First-principles data

[HSE06] β-silver tetraiodocadmate (I4̄2m), -1.2% biaxial strain in the (100) plane: computed bandgap = 2.95 eV
[HSE06] B1 indium(III) arsenide, on the lattice of InP: computed bandgap = 0.00 eV [expt.: unstrained InAs (phase not stated): band gap 0.36 eV (typical value)]
[HSE06] SrRh2As2 (I4/mmm), +2.4% uniaxial strain along [001]: computed bandgap = 0.00 eV
[HSE06] Ti-Ni-Cu-Al compound TiNiCuAl (F4̄3m), +1% biaxial strain in the (001) plane, other dimensions held: computed bandgap = 0.00 eV
[r2SCAN+D3(BJ)-ATM+SOC] AgAuCl4 (C2/c), -1% biaxial strain in the (001) plane: computed bandgap = 0.82 eV
[HSE06] β-lead monoxide: computed bandgap = 2.95 eV [expt.: band gap 2.7 eV (at an unstated temperature)]
[LDA] aluminium arsenide: computed bandgap = 1.40 eV [expt.: band gap 2.16 eV]
[rev-vdW-DF2] Li₃Cl₂At (Imm2): computed bandgap = 3.24 eV
[mBEEF] molybdenum silicide Mo₂Si (I4/mcm): computed bandgap = 0.00 eV
[HSE06] lead cadmium tin selenide PbCdSn₂Se₄ (P2/m), -1.5% uniaxial strain along [100]: computed bandgap = 0.00 eV
[PBEsol] strontium magnesium nitride SrMg₂N₂ (P3̄m1), +1% biaxial strain in the (0001) plane: computed bandgap = 1.77 eV
[r2SCAN] copper zirconium sulfide Cu₄ZrS₄ (I4̄2m), +0.8% biaxial strain in the (110) plane: computed bandgap = 1.93 eV
[HSE06] ZnTe (F-43m): computed bandgap = 2.23 eV [expt.: band gap 2.26 eV (bulk)]
[MN15] magnesium zinc oxide MgZn₃O₄ (P4̄3m), -4.5% uniaxial strain along [001]: computed bandgap = 4.73 eV [expt.: Mg0.25Zn0.75O (alloy, wurtzite, P63mc): band gap 3.8 eV (film, 300 K, optical absorption)]
[PBEsol] MgSnSSe (C2/m): computed bandgap = 0.79 eV
[DD-RSH-CAM] sodium silver sulfide NaAgS (Cmme): computed bandgap = 3.88 eV